Computed values

HSE03 gives a Sb-for-Ta substitution in rock-salt tantalum carbide in Fm-3m, #225 (1 in 27) a density of states N(E) averaged over approximately E$_F$ ± 0.4 eV of 0.232 states/eV per atom. PBEsol predicts that scheelite-type calcium molybdate (001) in I4$_1$/a, #88 (5.7 Å film) has a calculated band gap of 3.65 eV. Measurements on bulk CaMoO4 (tetragonal scheelite, I41/a) find a band gap of 4.5 eV (single crystal, optical absorption).